Simulation summary

Formula	Symmetry	System	Theory	Volume per atom [Å3/atom]	experiment
Ta3ZrSi4	Pm-3m, no. 221	treated as non-magnetic	r2SCAN	17.4	-
Bi4Rb2Se7	P2_1/m, no. 11	-	r2SCAN	32.6	-
Re3RbAs2	C2/m, no. 12	-	r2SCAN	21.1	-
AlCuTeSe	Cc, no. 9	-	HSE06	24.7	-
In3Se4	C2/m, no. 12	-	r2SCAN+rVV10	26.8	-
Heusler InAu2Th	-	-	PBEsol	22.1	volume = 22.09 Å³/atom (diffraction)
double perovskite lanthanum magnesium titanate	-	-	r2SCAN	12.2	volume = 12.10 Å³/atom (diffraction)
IrMnSi	Pnma, no. 62	-	r2SCAN	14.2	-
ZnCu3Ti	Pnma, no. 62	-	r2SCAN	12.7	-
WZr3N6	R3, no. 146	-	r2SCAN	12.6	-
Bi3Pt2Te	P-3m1, no. 164	-	r2SCAN+rVV10	26.4	-
HfBi4Si5O18	Pm, no. 6	treated as non-magnetic	r2SCANh	14.1	-
ErAsTe	Pnma, no. 62	-	r2SCAN	24.8	volume = 24.27 Å³/atom (153 K, diffraction)
indium orthovanadate	P-1, no. 2	-	HSE06	11.5	InVO4 (Cmcm): volume = 13.53 Å³/atom (diffraction)
Ga4Ni4Ca3	I-43m, no. 217	-	r2SCAN	17.9	-
Cr3FeMn2O8	R-3m, no. 166	-	r2SCAN+U	10.8	-
NbSeOF7	Pnma, no. 62	-	r2SCAN+rVV10	14.7	-
PtY2BaO5	P4/mbm, no. 127	-	r2SCAN	14.0	-
ScMoO4	P-1	-	r2SCAN	11.5	-
PaYBa2O6	Fm-3m, no. 225	-	r2SCAN	17.0	-
tetradymite-type Sb2Te2Se	-	-	r2SCAN+D4	33.7	volume = 30.32 Å³/atom (302 K, diffraction)
Y3Ni19B10O	Cm	no spin	r2SCAN	10.0	-
Ta2TiO6	P-1, no. 2	-	r2SCAN	11.4	-
Ga3Ir4Mn	Pmmm, no. 47	-	r2SCAN	13.9	-
Nb2Mg2O7	P2_1/c, no. 14	-	r2SCAN	12.7	-
Sr15BaO16	Im-3m, no. 229	-	r2SCAN+rVV10	17.2	-
Zn7PtGe8As12P4	P1, no. 1	-	r2SCAN	21.8	-
MoTeSe	P-3m1, no. 164	-	optB86b-vdW	22.9	-
W7RuZr24N48	Cm, no. 8	-	r2SCAN	12.5	-
calcium iridate	Pnma, no. 62	-	r2SCAN	11.4	CaIrO3 (Cmcm): volume = 11.30 Å³/atom (100 K, diffraction)
Ba2La2O5	Pnma	-	r2SCAN	20.7	-
CuCeLiTe4	P4/nmm, no. 129	-	r2SCAN+rVV10	26.9	-